Within r²SCAN, ZrRhIn<sub>2</sub> in No. 63 is found to have a mean atomic volume of 20.1 Å^3/atom.
Within r²SCAN, NaYbF4 in P1 is found to have a formation enthalpy of -3.77 eV atom⁻¹. In experiments on NaYbF4 (alloy, P-6), the formation enthalpy is -2253 kJ/mol, or -3.891 eV/atom (298 K, oxide melt solution calorimetry).
Within r²SCAN, CaLaB12 in P4/mmm is found to have a Ca 3d projected DOS at the Fermi level (states/eV per Ca atom) of 0.10, a La 5d projected DOS at the Fermi level (states/eV per La atom) of 0.32, a La 4f projected DOS at the Fermi level (states/eV per La atom) of 0.099 and a B 2p projected DOS at the Fermi level (states/eV per B atom) of 0.043.
Within r²SCAN, Ca<sub>2</sub>Pd<sub>4</sub>GaSi<sub>3</sub> in No. 115 is found to have a CIE L* of 87, a CIELAB red-green coordinate a* of -4, a yellowness (b*) of 8 and a C* value in CIELAB color space of 9.
Within r²SCAN+U, RaNpO3 in Imma is found to have a principal component of the electric field gradient at the radium site of -9.99 ×10²¹ V/m² and a η<sub>Q</sub>(Ra) of 0.63.
Within r²SCAN+rVV10, Y4BiSb2Se in P2/m is found to have a Re ε<sub>r</sub> at 633 nm wavelength of 9.8 and an imaginary part of the dielectric constant at a wavelength of 633 nm of 8.4.
Within r²SCAN, ordered Sc<sub>5</sub>Ge<sub>1.5</sub>Si<sub>1.5</sub> in No. 189 is found to have a Re ε<sub>r</sub> at 633 nm wavelength of 4.7 and an imaginary part of the dielectric constant at a wavelength of 633 nm of 21.
Within r²SCAN, YScNi<sub>2</sub>B<sub>2</sub>C<sub>2</sub> in No. 99 is found to have a CIE L* of 75, a CIELAB red-green coordinate a* of 2, a yellowness (b*) of 1 and a C* value in CIELAB color space of 2.
Within r²SCAN, Ti<sub>4</sub>CuInN<sub>2</sub> in No. 187 is found to have a N(E<sub>F</sub>) of 0.55 per eV per atom.
Sc<sub>2</sub>Ni<sub>2</sub>Sn in No. 71 was studied in r²SCAN, where its absorption cross section per unit volume of a small sphere in water from 400 to 700 nm equals 16 μm²/μm³ and its absorption cross section per unit volume of a small sphere in water from 700 to 1350 nm equals 6.2 μm²/μm³.
CuAu<sub>6</sub>Sn in No. 12 was studied in r²SCAN, where its unscreened Drude ħω_p equals 5.98 eV, its lowest of the three principal unscreened plasma energies equals 5.22 eV, its position of the lowest plasmon resonance equals 11.21 eV, its LSPR quality factor −ε′/ε″ (λ = 633 nm) equals 1.3, its fraction of incident sunlight absorbed by an opaque specimen equals 25 % and its T<sub>vis</sub> of a 10 nm film equals 34 %.
PuMnGe in No. 194 was studied in r²SCAN, where its ρλ along the worst axis equals 41.6 ×10⁻¹⁶ Ω m² and its degree of spin polarization of the current equals -89 %.